Calculated properties

PET-OMat-S (machine-learned potential) predicts that Co<sub>2</sub>NiFe (space group #139) has an elastic constant C44 of 126.1 GPa, a Poisson's ratio (Hill average) of 0.290, a longitudinal speed of sound in a polycrystal of 5.680 km/s, a transverse speed of sound in a polycrystal of 3.090 km/s and an elastic Debye temperature of 460.7 K. PET-OMat-S (machine-learned potential) gives CdMnO<sub>2</sub> (space group #156) an elastic constant C44 of 23.14 GPa, a Poisson's ratio (Hill average) of 0.395, a longitudinal speed of sound in a polycrystal of 4.911 km/s, a transverse speed of sound in a polycrystal of 2.045 km/s and an elastic Debye temperature of 275.3 K. PET-OMat-S (machine-learned potential) predicts that Hf<sub>3</sub>In<sub>2</sub>Ga<sub>3</sub> (space group #187) has an elastic constant C44 of 40.47 GPa. MACE-MPA-0 (machine-learned potential) gives Ba<sub>2</sub>ZrTaO<sub>6</sub> (space group #123) an elastic constant C44 of 65.85 GPa, a Poisson's ratio (Hill average) of 0.284, a longitudinal speed of sound in a polycrystal of 5.877 km/s, a transverse speed of sound in a polycrystal of 3.229 km/s and an elastic Debye temperature of 436.8 K. WC gives fluorite-type niobium dihydride (space group #225) an elastic constant C44 of 92.93 GPa, a Poisson's ratio (Hill average) of 0.308, a longitudinal speed of sound in a polycrystal of 6.735 km/s, a transverse speed of sound in a polycrystal of 3.546 km/s and an elastic Debye temperature of 596.6 K. PET-MAD-S 1.6 (machine-learned potential) gives Na<sub>6</sub>SbBi (space group #187) an elastic constant C44 of 6.40 GPa, a Poisson's ratio (Hill average) of 0.266, a longitudinal speed of sound in a polycrystal of 3.253 km/s, a transverse speed of sound in a polycrystal of 1.837 km/s and an elastic Debye temperature of 196.0 K. Experimentally, GaN (P63mc) has a C44 of 105 GPa (wurtzite, single crystal, bulk), a Poisson's ratio of 0.183 (298 K), a Knoop hardness of 10.8 GPa (wurtzite, 300 K), a longitudinal speed of sound of 8 km/s (wurtzite), a transverse speed of sound of 4.44 km/s (from the single-crystal elastic constants) and a Debye temperature of 600 K (wurtzite). GFN1-xTB (tight binding) predicts that hexagonal gallium(III) nitride has an elastic constant C44 of 42.48 GPa, a Poisson's ratio (Hill average) of 0.270, a Vickers hardness (empirical estimate) of 7.990 GPa, a longitudinal speed of sound in a polycrystal of 5.599 km/s, a transverse speed of sound in a polycrystal of 3.141 km/s and an elastic Debye temperature of 443.0 K. PET-OMAD-S (machine-learned potential) predicts that P2Se (space group I41/amd) has an elastic constant C44 of 67.06 GPa, a Poisson's ratio (Hill average) of 0.221, a longitudinal speed of sound in a polycrystal of 6.039 km/s, a transverse speed of sound in a polycrystal of 3.615 km/s and an elastic Debye temperature of 464.2 K.